Crystal, Symmetry, Case, Functional, Remark, Result, observed
Ti3InN, Pm-3m, "Ca substituting for In, 1 in 8", MACE-MPA-0 (machine-learned potential), -, ΔE_sub 2.85 eV, -
Cs2As3, Fmmm, "Pb substituting for As (site 2 of 2), 1 in 18", LDA, doubtful: it includes the strain energy of another functional's geometry, ΔE_sub 0.65 eV, -
Ba2Pt3PdZn4, P-4m2, "neutral Zn-on-Pt antisite (4-fold site), 30-atom cell, from the pure elements", HSE, doubtful: it includes the strain energy of another functional's geometry, formation energy E_f 1.49 eV, -
orthorhombic MgSSe2Zn2, #44, -, HSE, -, computed direct band gap 2.820 eV, -
Pb2O3, Pnma, "(001) surface, 11.7 Å film", rev-vdW-DF2, "doubtful: the cells may differ in a second way, such as a distortion that only some of them made, so their differences needn't come from the stated change", EA 4.11 eV, -
hexagonal ordered ScTe0.5Se0.5, #187, -, PET-OMat-S (machine-learned potential), without LO-TO splitting, highest optical phonon frequency at Γ 237 1/cm, -
hexagonal AlCoHf, #189, -, r²SCAN, -, cell parameter a 6.829 Å; c 3.380 Å; mass density 9.651 g/cm3; mean nearest-neighbor separation 2.536 Å; shortest interatomic distance d_min 2.402 Å, -
tetragonal FeTi2, #139, "(101) surface plane, 8.4 Å slab", HSE, -, mean density of states in a window of roughly ±0.2 eV centred on E_F 0.573 states/eV per atom, -
tetragonal Fe3Pt, #139, -, MACE-MPA-0 (machine-learned potential), doubtful: it relaxed to a cell whose proportions differ from the given one's by over 8%, formation enthalpy -0.07 eV atom⁻¹, -
Sc3PdAl3Si2, P-62m, "(10-10) surface, 17.1 Å film", r²SCAN+D3(BJ), -, mean density of states in a window of roughly ±0.2 eV centred on E_F 0.351 states/eV per atom, -
monoclinic NiP3W2, #12, "(100) surface plane, 18.2 Å slab", rev-vdW-DF2, -, mean density of states in a window of roughly ±0.2 eV centred on E_F 0.516 states/eV per atom, -
rhombohedral Ba6IrPt, #148, "(11-20) surface plane, 11.4 Å slab", r²SCAN, -, mean density of states in a window of roughly ±0.2 eV centred on E_F 0.945 states/eV per atom, -
hexagonal AlNSiTi, #186, "(11-20) surface plane, 7.1 Å slab", LDA, -, computed band gap 0.00 eV, -
monoclinic MgPb4S2Se3, #8, "substitutional antimony on the lead site (site 4 of 4), sublattice concentration 1/12", GGA-PBEsol, -, computed energy gap between occupied and unoccupied states 0.000 eV, -
Hf5S4Se4Te2, Cm, -, r²SCAN+D3(BJ), -, computed largest energy gap near the Fermi level 0.286 eV; computed energy gap between occupied and unoccupied states 0.286 eV, -
LaAuAsH, P3m1, -, GGA-PBEsol, without LO-TO splitting, highest optical phonon frequency at Γ 1262 1/cm, -
orthorhombic Ge4PdPt3Y2, #21, "substitutional silver on the platinum site (4-fold site), sublattice concentration 1/9", r²SCAN, -, mean density of states in a window of roughly ±0.4 eV centred on E_F 0.425 states/eV per atom, -
GeC, P2/m, "sheet, 2 layers", rVV10, -, cleavage energy E_cl 0.47 J/m^2, -
Y6Ga2O, Fm-3m, -, SevenNet-l3i5 (machine-learned potential), -, formation enthalpy -0.91 eV atom⁻¹, -
Pt4Se3S, P-1, -, GGA-PBEsol, -, mean atomic volume 18.8 Å³/atom, -
Ta2WMoS8, P3m1, "neutral Mo-on-Ta antisite (site 1 of 2), 48-atom cell", rev-vdW-DF2, -, mean density of states in a window of roughly ±0.4 eV centred on E_F 0.308 states/eV per atom, -
monoclinic Ba4BiSb3Zn2, #8, -, GGA-PBEsol, -, formation enthalpy -0.81 eV atom⁻¹, -
tetragonal Al2FeSc, #123, "(110) surface plane, 8.3 Å slab", r²SCAN, -, mean nearest-neighbor separation 2.616 Å; slab thickness between the outermost nuclei 6.982 Å; shortest interatomic distance d_min 2.488 Å, -
rhombohedral Ni6Pt, #166, -, GGA-PBEsol, -, mean atomic volume 11.3 Å³/atom, -
cubic RaF2 (radium fluoride), #225, -, GGA-PBEsol, -, mean atomic volume 21.1 Å³/atom, volume = 21.65 Å³/atom (diffraction)
Ca4Zn2Al, R-3m, "Ge substituting for Al, 1 in 4", r²SCAN, -, mean density of states in a window of roughly ±0.4 eV centred on E_F 0.647 states/eV per atom, -
orthorhombic CuHoS2, #62, -, MACE-MPA-0 (machine-learned potential), not the ground state, mean atomic volume 20.7 Å³/atom, volume = 20.76 Å³/atom (diffraction)
hexagonal BaRh6Si4, #187, "substitutional tin on the silicon site (9-fold site), 25% Sn substitution", GGA-PBEsol, -, mean density of states in a window of roughly ±0.4 eV centred on E_F 0.390 states/eV per atom, -
monoclinic Au3BiSn2, #11, "(100) surface plane, 14.4 Å slab", HSE, -, workfunction 4.29 eV, -
monoclinic CoCu4In6Ir, #12, -, GGA-PBEsol, doubtful: the cell and its end members may not have kept one structure, excess enthalpy over a mechanical mixture of P-3m1 CoCu2In3 and P-3m1 IrCu2In3 0.229 meV/atom, -
AgAl, Pmmn, "(001) surface, 9.4 Å film", r²SCAN, -, workfunction 4.05 eV, -
ScHfP2, R-3m, "(10-10) surface, 5.3 Å film", GGA-PBEsol, -, mean density of states in a window of roughly ±0.2 eV centred on E_F 0.743 states/eV per atom, -